Within GW (G0W0 from PBE), CsKMgSe<sub>2</sub> (P-4m2, #115) (at 1.5 gigapascals) is found to have a calculated smallest direct gap of 3.232 eV.
YGe<sub>2</sub>SbTe<sub>5</sub> (P3m1, #156) (+1.6% [0001] uniaxial strain) was studied in rev-vdW-DF2, where its calculated smallest direct gap equals 0.619 eV.
AlTaO4 (P-4m2) was studied in PBE0, where its calculated smallest direct gap equals 5.315 eV.
cubic perovskite PbSnO<sub>3</sub> was studied in SCAN, where its calculated smallest direct gap equals 3.361 eV. When PbSnO3 (Fd-3m) is measured, the band gap is 2.8 eV (powder, UV-vis diffuse reflectance).